Calculated properties

BeLi6O4 in P4_2/nmc
functional: r2SCAN
volume: 7.8 Å³/atom

half-Heusler SnPdZr
functional: PBEsol
density: 8.37 g/cm³
experiment: density 8.32 g/cm³ (AgAsMg type, powder, X-ray density)

BiSrF6 in C222
functional: r2SCAN
volume: 15.0 Å³/atom

Cu2BiLiF8 in I422
functional: r2SCAN
magnetic moment: 0.00 μB/atom

CoSc2 in I4/mcm, no spin
functional: r2SCAN
formation energy: -0.12 eV/atom
experiment: CoSc2 (I4/mcm): formation enthalpy -80.09 kJ/mol, or -0.2767 eV/atom (powder, direct synthesis calorimetry)

Ba2EuMoO6 in Fm-3m
functional: HSE06
theoretical band gap: 0.46 eV

RhNbO4 in Imma
functional: r2SCAN
density: 6.58 g/cm³
energy above competing phases: 19 meV/atom
cohesive energy: 5.92 eV/atom

LuNaBr4 in P2/c
functional: r2SCAN+rVV10
magnetic moment: 0.00 μB/atom

NiCoO(CN2) in Pmn21
functional: r2SCAN
density: 5.02 g/cm³
energy above competing phases: 117 meV/atom
cohesive energy: 5.19 eV/atom

Pb2SrCl6 in P-62m
functional: r2SCAN+rVV10
magnetic moment: 0.00 μB/atom

double perovskite WCdBa2O6
functional: PBE0
theoretical band gap: 5.38 eV

rubidium hexaiodostannate (Rb2SnI6) in P2_1/c
functional: r2SCAN+rVV10
density: 4.64 g/cm³
energy above competing phases: -32 meV/atom
cohesive energy: 2.56 eV/atom

orthorhombic Cu2BaSe2
functional: HSE06
theoretical least direct gap: 1.74 eV
experiment: band gap 1.63 eV (diffuse reflectance)

RhCsBr3 in Pm-3m, no spin
functional: r2SCAN
formation energy: -0.99 eV/atom

AlMg2AgS4 in Pnma
functional: HSEsol
formation energy: -1.23 eV/atom

barytocalcite Ba0.5Ca0.5CO3
functional: r2SCAN
density: 3.70 g/cm³
energy above competing phases: -3 meV/atom
cohesive energy: 6.08 eV/atom
experiment: density 3.65 g/cm³ (barytocalcite)

anatase-type tantalum oxynitride
functional: r2SCAN
formation energy: -2.11 eV/atom

HfCaLi6O6 in R3
functional: r2SCAN
density: 4.13 g/cm³
energy above competing phases: 59 meV/atom
cohesive energy: 5.05 eV/atom

OsSbP in Pmn2_1
functional: r2SCAN
magnetic moment: 0.00 μB/atom

MoKRb2F6 in Fm-3m
functional: r2SCAN+U
formation energy: -2.99 eV/atom

VBa2H6 in Fm-3m
functional: a test of r2SCAN's magnetic order (no splitting calculated)
mean altermagnetic splitting in HSE06: 0.000 eV

MnCsF4 in P3
functional: r2SCAN+U
formation energy: -2.94 eV/atom

InAgRb2Br6 in Pmc2_1
functional: HSE06
theoretical least direct gap: 2.02 eV

V2O3F4 in Cc
functional: r2SCAN+U
theoretical band gap: 2.87 eV

BaSeO3 in P21/c
functional: PBE
formation energy: -1.88 eV/atom
experiment: BaSeO3 (P21/m): formation enthalpy -1040.6 kJ/mol, or -2.157 eV/atom (single crystal, 298 K)

LaMg3As3 in R3m
functional: HSE06
theoretical least direct gap: 1.72 eV

NaSbN2 in R-3m
functional: HSE06
theoretical least direct gap: 3.15 eV

Ca2PtO4 in Pbam
functional: HSE06
theoretical least direct gap: 3.16 eV

Bi3PtRhSb in C2/m
functional: r2SCAN
formation energy: -0.21 eV/atom

Na2OH6F6 in P2_1/c
functional: HSE06+D3
formation energy: -1.93 eV/atom

GaCd2HgNa4 in P-4m2, no spin
functional: r2SCAN
density: 5.38 g/cm³
cohesive energy: 1.36 eV/atom
states at Fermi level: 0.34 per eV per atom

Tl2AgAlF6 in Fm-3m
functional: PBE0
theoretical least direct gap: 5.75 eV
density: 6.90 g/cm³